Simulation summary

We ran PBEsol on K2CrSe2 (Ibam) (remark: not the ground state; without LO-TO splitting) and found that its ω_max(Γ) is 231 cm-1. We ran WC on LaMnAl6 (P4/mmm, #123) (in the ferromagnetic phase) and found that its net spin moment is 0.33 μ_B/atom. When BaAl2In2O7 (P63/m) (at 4.5 GPa) is calculated with HSE06, the elastic stiffness c33 is 283.1 GPa, the elastic stiffness c44 is 62.82 GPa, the Poisson's ratio νH in the Hill approximation is 0.319, the isotropic aggregate VP is 6.722 km s⁻¹, the transverse wave speed cT in a polycrystalline solid is 3.470 km s⁻¹ and the Debye temperature ΘD from the average sound velocity is 485.4 K. When zinc aluminate (P-42m, #111) is calculated with PBEsol+D3, the theoretical electronic band gap is 3.05 eV. We ran PBEsol+SOC on Co2Pt2PdNi (P4mm, #99) (biaxially strained by -0.75% in the (001) plane) and found that its mean density of states in a window of roughly ±0.2 eV centred on EF is 1.119 states/eV per atom, its largest on-site spin moment is 1.862 Bohr magnetons and its magnitude of the largest atomic orbital magnetic moment is 0.091 Bohr magnetons. When CaRuPb2O6 (R-3, #148) (ordered R-3 structure with 50% unlike-atom pairs) is calculated with HISS, the largest on-site spin moment is 1.884 Bohr magnetons. We ran r²SCAN on Sr2IrPt3In4 (P-4m2, #115) (at 1.5 GPa) and found that its mean density of states in a window of roughly ±0.2 eV centred on EF is 0.448 states/eV per atom. When LaZnAl2Sn (I4mm, #107) is calculated with r2SCAN+D3(BJ) (remark: doubtful: it includes the strain energy of another functional's geometry), the heat of formation is -0.42 eV atom⁻¹. When PdAuAg2Bi6 (P2, #3) is calculated with PBEsol (remark: doubtful), the imaginary part of the refractive index at 589 nm is 4.538. We ran LDA on C34H22S4 (C2/m, #12) (at 1.5 GPa) and found that its theoretical direct gap Eg,dir is 0.744 eV. When Ti4O5 (I4/m, #87) (uniaxial [001] strain of +3%) is calculated with PBEsol, the mean density of states in a window of roughly ±0.2 eV centred on EF is 0.396 states/eV per atom, the elastic strain energy is 11.87 meV/atom and the uniaxial normal stress (compression negative) is 12.45 GPa. We ran SevenNet-0 (machine-learned potential) on LaY4ScO9 (Cm, #8) and found that its V/N is 14.1 Å³/atom. We ran vdW-DF2 on CdI2-type silicon(IV) sulfide ([0001], [11-20] shear strain component = +4.5%) (remark: doubtful) and found that its electron effective mass m* is 0.41 m0. We ran PBEsol on V2PdAuS4 (P312, #149) (uniaxial [0001] strain of -0.5%) and found that its mean density of states in a window of roughly ±0.4 eV centred on EF is 0.439 states/eV per atom, its elastic strain energy is 0.529 meV/atom and its uniaxial normal stress (compression negative) is -1.965 GPa. When CrIr7 (Fm-3m, #225) (biaxially strained by +3% in the (111) plane, cell otherwise fixed) is calculated with PBEsol, the average nearest-neighbor distance ⟨dNN⟩ is 2.721 Å, the shortest Cr–neighbor distance in the first coordination shell is 2.721 Å and the longest center-to-vertex distance in the Cr coordination polyhedron is 2.775 Å. We ran PBEsol on A15 trimolybdenum silicide (Pm-3n, #223) (biaxially strained by -3% in the (001) plane) and found that its elastic strain energy is 50.09 meV/atom and its average in-plane stress (tensile positive) is -19.35 GPa. We ran r²SCAN on CZSiS (Pc, #7) and found that its V/N is 17.9 Å³/atom. When Cu2ZnSiS4 (Pmn21) is measured, the volume is 18.26 Å³/atom (296 K, diffraction). We ran rVV10 on TiMoS3Se (R3m, #160) and found that its lowest ω_opt(Γ) (< 0 if imaginary) is 29.04 cm-1. When CaAg6Sb2 (P4/mmm) is calculated with MACE-MPA-0 (machine-learned potential), the lowest ω_opt(Γ) (< 0 if imaginary) is 45.48 cm-1. When Sn4SbAs2 (P1, #1) is calculated with r²SCAN (remark: doubtful: it includes the strain energy of another functional's geometry), the heat of formation is 0.02 eV atom⁻¹. When CuCd2GaTe4 (Pmn2_1, #31) is calculated with LDA, the harmonic average of the effective mass of holes over crystal directions is 0.104 m0. When Mg6Pd2AlGa (Pmm2, #25) (uniaxial [010] strain of -0.5%) is calculated with LAK, the mean density of states in a window of roughly ±0.2 eV centred on EF is 0.336 states/eV per atom. We ran PET-OMat-S+D3(BJ) (machine-learned potential) on Ba4Au2AsP (P2/m, #10) and found that its bulk modulus is 29 GPa. When Mo2Au (I4/mmm, #139) (cell parameters taken from Ta2Au) is calculated with OFR2, the mean density of states in a window of roughly ±0.2 eV centred on EF is 0.984 states/eV per atom and the average band velocity magnitude at EF is 4.051 10⁵ m/s. When Ca3CuN2O (P4/mmm) is calculated with r2SCAN+D3(BJ), the heat of formation is -1.47 eV atom⁻¹. We ran HSE06 on MgSn4S5 (I4/m) and found that its theoretical direct gap Eg,dir is 1.171 eV. We ran r²SCAN on Ba6Se4S (C2/m, #12) (biaxially strained by -2% in the (100) plane) and found that its elastic strain energy is 6.037 meV/atom and its average in-plane stress (tensile positive) is -1.185 GPa. We ran PBEsol on SnTeSe (Pmn2_1, #31) and found that its shear modulus (VRH average) is 11.00 GPa, its Young's modulus (Voigt–Reuss–Hill average) is 29.73 GPa, its Poisson's ratio νH in the Hill approximation is 0.351, its isotropic aggregate VP is 2.829 km s⁻¹, its transverse wave speed cT in a polycrystalline solid is 1.354 km s⁻¹ and its Debye temperature ΘD from the average sound velocity is 145.9 K. When Ba6MgCu (I4/mmm, #139) is calculated with r2SCAN+SOC, the mean density of states in a window of roughly ±0.2 eV centred on EF is 1.187 states/eV per atom. When Mo2CrNiN (P4/mmm, #123) is calculated with MACE-MPA-0 (machine-learned potential), the bulk modulus is 256 GPa. When hexagonal vanadium diboride is calculated with PBEsol, the calculated density is 5.233 g/cc, the average nearest-neighbor distance ⟨dNN⟩ is 1.908 Å, the cell length a is 2.983 Å, the c-axis lattice parameter is 2.988 Å and the average of the 12 shortest interatomic distances from the V site is 2.280 Å. Measurements on it find a density of 5.05 g/cm³ and a = 3, c = 3.1 Å (hexagonal). We ran PBEsol on MnFe4PdNi2 (Pmmm, #47) and found that its heat of formation is 0.09 eV atom⁻¹.